First-principles data

compound	symmetry	case	method	result	expt.
Mg3Sb2	I-42d	-	DFT (r2SCAN)	E_f -0.51 eV atom⁻¹	Mg3Sb2 (P-3m1): formation enthalpy = -300.1 kJ/mol
ScZrH6	Pm-3	-	DFT (r2SCAN)	G 87 GPa; E 213 GPa	-
Ba7SrCaSi12O15(CN2)6N8	P1	-	PBE0	magnetization M 0.00 μB per atom	-
Y2InSbO7	Imma	-	hybrid DFT (HSE06)	calculated direct gap E_g^dir 4.03 eV	Y2InSbO7 (pyrochlore, Fd-3m): optical gap = 2.62 eV
Si2AsP	P-6m2	-	hybrid DFT (HSE06)	calculated band gap E_g 0.69 eV	-
WAs2Te2	R3m	-	HSE06 with spin-orbit coupling where it matters, averaged at 300 K, over all directions	HSE06 mean hole effective mass m_h* 0.86 mₑ	-
BaPtO3	Pnma	(011) surface	DFT (r2SCAN)	ionization potential 3.51 eV	-
KCuO2	P4/mbm	-	r²SCAN+U	volume per atom 13.9 Å3/atom	KCuO2 (Cmcm): volume = 17.39 Å³/atom (diffraction)
V2SiO5	Fddd	-	r²SCAN+U	G 73 GPa; E 195 GPa	-
Cs2Cl	R-3m	-	vdW-DF3-opt2	magnetization M 0.00 μB per atom	-
AcPdGe3	I4mm	-	DFT (r2SCAN)	room-temperature resistivity 15.8 μΩ·cm	-
HoBeB4	Cmmm	-	DFT (r2SCAN)	volume per atom 9.3 Å3/atom	-
PbSi2O6	P-31m	-	r²SCAN+rVV10	volumetric mass density 6.88 g/cm3; energy above the convex hull of competing phases 34 meV per atom; cohesive energy per atom 5.66 eV atom⁻¹	-
SrSiO3	Pm-3m	-	hybrid DFT (HSE06)	volume per atom 9.7 Å3/atom	SrSiO3 (C2/c): volume = 14.92 Å³/atom (293 K, diffraction)
MnCd2In4Pb2	Immm	-	DFT (r2SCAN)	E_f 0.08 eV atom⁻¹	-
SrCrRhO4	Pnma	-	DFT (r2SCAN)	max. atomic moment 2.40 μ_B; saturation magnetisation μ_0M_s 0.00 T; energy of the lowest non-ferromagnetic order relative to the ferromagnetic state -9 meV per magnetic atom	-